Computed values

Q: What does r2SCAN give for TiPtSi in Pnma?
A: The lattice parameter a is 6.356 Å, the b-axis length is 3.795 Å, the cell parameter along the c axis is 7.350 Å, the density is 10.15 g cm⁻³, the average nearest-neighbor distance is 2.470 Å and the mean interatomic distance between titanium and its 15 nearest neighbouring atoms is 2.950 Å.
Experimentally, TiPtSi (Pnma) has a = 6.335, b = 3.801, c = 7.336 Å (powder XRD, on the paper's own axes).

Q: What does HSE06 give for CsRb3Pt2Bi4 in Amm2, no. 38?
A: The lattice parameter a is 7.013 Å, the b-axis length is 7.589 Å, the cell parameter along the c axis is 14.77 Å, the density is 6.824 g cm⁻³, the average nearest-neighbor distance is 3.085 Å and the mean interatomic distance between bismuth and its 3 nearest neighbouring atoms is 2.818 Å.

Task: estimate the HSE06+D3 result for a sheet of Ca2In2S5 (two layers, parallel, S over In).
Answer: lattice parameter a 4.010 Å, average nearest-neighbor distance 2.544 Å, vertical height h between the lowest and highest atoms 29.44 Å and spacing d between monolayer centers in the bilayer 16.30 Å

Q: What does r2SCAN give for Ti3Sn in Pm-3m, no. 221?
A: The lattice parameter a is 4.157 Å, the density is 6.065 g cm⁻³, the average nearest-neighbor distance is 2.939 Å and the mean interatomic distance between tin and its 12 nearest neighbouring atoms is 2.939 Å.
Measurements on Ti3Sn (P63/mmc) find a density of 6 g/cm³.

Q: What does PBEsol give for Nb2PN in P63/mmc, no. 194?
A: The lattice parameter a is 3.237 Å, the cell parameter along the c axis is 11.52 Å, the density is 7.329 g cm⁻³, the average nearest-neighbor distance is 2.278 Å and the mean interatomic distance between nitrogen and its 6 nearest neighbouring atoms is 2.182 Å.

Task: estimate the r2SCAN result for SnMoO4 in I41md, no. 109.
Answer: lattice parameter a 6.648 Å, cell parameter along the c axis 6.423 Å, density 6.521 g cm⁻³, average nearest-neighbor distance 2.025 Å and mean interatomic distance between molybdenum and its 6 nearest neighbouring atoms 2.037 Å

Q: What does HSE06+D3 give for a sheet of Te2As2S (two layers, turned 180°, Te over S)?
A: The lattice parameter a is 3.867 Å, the average nearest-neighbor distance is 2.734 Å, the vertical height h between the lowest and highest atoms is 16.08 Å and the spacing d between monolayer centers in the bilayer is 9.745 Å.

Task: estimate the r2SCAN result for IrGa in Pnma, no. 62.
Answer: lattice parameter a 6.134 Å, b-axis length 2.964 Å, cell parameter along the c axis 6.532 Å, density 14.65 g cm⁻³, average nearest-neighbor distance 2.542 Å and mean interatomic distance between gallium and its 10 nearest neighbouring atoms 2.682 Å

Q: What does r2SCAN give for Rh5Sn in Cmmm, no. 65?
A: The lattice parameter a is 3.878 Å, the b-axis length is 11.66 Å, the cell parameter along the c axis is 3.897 Å, the density is 11.93 g cm⁻³, the average nearest-neighbor distance is 2.697 Å and the mean interatomic distance between tin and its 12 nearest neighbouring atoms is 2.772 Å.

Task: estimate the r2SCAN result for Cd3Zn3S2Te4 in Pm.
Answer: lattice parameter a 7.520 Å, b-axis length 4.298 Å, cell parameter along the c axis 10.55 Å, density 5.394 g cm⁻³, average nearest-neighbor distance 2.554 Å and lattice parameter β (conventional cell) 90.31 degrees

Task: estimate the r2SCAN result for Pd2AgZn in P4/mmm, no. 123.
Answer: lattice parameter a 2.951 Å, cell parameter along the c axis 6.882 Å, density 10.69 g cm⁻³, average nearest-neighbor distance 2.648 Å and mean interatomic distance between zinc and its 8 nearest neighbouring atoms 2.588 Å

Task: estimate the HSE06+D3 result for a two-dimensional crystal of GaTeSiAs (bilayer, parallel stacking, Te over Si).
Answer: lattice parameter a 3.848 Å, average nearest-neighbor distance 2.453 Å, vertical height h between the lowest and highest atoms 13.04 Å and spacing d between monolayer centers in the bilayer 8.277 Å